PBEsol gives LaHfNO₂ (No. 24) a mean electron mass of 0.64 m_e.
HSE06 gives Sr₂PbTiO₆ (No. 99) a theoretical smallest direct gap of 2.492 eV.
PBE predicts that WCoGe (No. 189) (ISPIN = 1) has a density of states within about 0.4 eV of the Fermi level of 1.132 states/eV per atom and an energy relative to the ferromagnetic start of 8.09 meV per Co atom.
LDA gives SnGe₂Te₃ (No. 8) (remark: doubtful: it includes the strain energy of another functional's geometry) an energy of formation of -0.10 eV/atom.
SCAN gives TbAs (Fm-3m) (-0.75% biaxial strain in the (001) plane) (remark: doubtful: it includes the strain energy of another functional's geometry) an energy relative to the unstrained cell of 6.144 meV/atom.
r2SCAN gives ordered GeZr₀.₅Ti₀.₅O₃ (No. 123) (remark: doubtful) a hole mass (harmonic mean over directions) of 1.586 m_e.
LDA predicts that an ultrathin sheet of molybdenum(IV) telluride (MoTe₂) (ΔL/L_0 = +1.5% along the in-plane direction orthogonal to a shortest lattice vector, other dimensions clamped) has an energy relative to the unstrained cell of 2.921 meV/atom and a uniaxial stress, positive in tension of 1.570 N/m.
PBEsol gives yttrium hafnate pyrochlore (ε_biax = -1% in the (001) plane) an energy relative to the unstrained cell of 3.138 meV/atom and a mean in-plane stress, positive in tension of -3.730 GPa.
r2SCAN gives trigermanium tetranitride (Ge₃N₄) (No. 220) a Poisson's ratio (Hill average) of 0.270, a Vickers hardness (empirical estimate) of 16.91 GPa, a longitudinal speed of sound in a polycrystal of 7.851 km/s, a transverse speed of sound in a polycrystal of 4.405 km/s and an elastic Debye temperature of 651.2 K. As measured, Ge3N4 (Fd-3m) has a Vickers hardness of 28 GPa (load 1 N).
MACE-MPA-0 (machine-learned potential) gives 3C-carborundum (under uniaxial strain of +2% in the [001] direction, other dimensions fixed) (remark: without LO-TO splitting) a top optical phonon of 728 cm-1. Measurements on unstrained SiC (3C (zinc blende), F-43m) find a highest zone-centre phonon of 797.5 cm⁻¹ (292 K, FTIR reflectance).
PET-OMat-S (machine-learned potential) predicts that Sn₂C₃Si₃ (No. 8) has a volume of 15.5 Å³/atom.
PBE gives α-elemental tin a volume of 36.6 Å³/atom. In experiments on it, the volume is 34.19 Å³/atom (diffraction).
SevenNet-0 (machine-learned potential) gives ordered W₀.₆Mo₀.₄Si₂ (No. 12) ([010] axis strained uniaxially by +3%) a volume of 13.8 Å³/atom.
PBE gives Zn3S2Te (P3m1) (remark: doubtful: the gap is so narrow that the bands may be inverted) a mean electron mass of 0.11 m_e.
PBE gives LuGa₃O₆ (No. 8) a mean electron mass of 0.30 m_e.
LDA gives SrPbAsI (Pmm2) a volume of 42.7 Å³/atom.
TPSS predicts that L10 MnGa (No. 123) (ISPIN = 1) has a density of states within about 0.4 eV of the Fermi level of 1.731 states/eV per atom and an energy relative to the ferromagnetic start of 581.4 meV per Mn atom.
PBEsol gives Ba₂HfO₄ (No. 139) a lattice constant a of 4.144 Å, a lattice constant c of 13.44 Å, a density of 7.441 g/cm³ and a mean distance to the nearest neighbour of 2.243 Å.
PET-OMAD-S (machine-learned potential) gives LuI2 (Fm-3m) a volume of 33.4 Å³/atom.
GW (G0W0@LDA) predicts that rutile tin(IV) oxide has a theoretical smallest direct gap of 2.698 eV. In the lab, it shows a band gap of 3.6 eV (bulk).
MACE-MPA-0 (machine-learned potential) gives Li₂ZrWO₆ (No. 146) (ε_biax = -1.5% in the (0001) plane) a volume of 11.1 Å³/atom.
r²SCAN+rVV10 predicts that ordered Hf₀.₄Zr₀.₆O₂ (No. 166) (remark: doubtful: it includes the strain energy of another functional's geometry) has an energy of formation of -3.85 eV/atom.
WC predicts that ordered HfGe₀.₅Sn₀.₅ (No. 156) has a density of states within about 0.2 eV of the Fermi level of 0.842 states/eV per atom and a mean Fermi velocity of 4.836 10⁵ m/s.
PBE+U predicts that LiNi2SbO4 (P4/nmm) has a largest spin moment on one atom of 1.750 μB.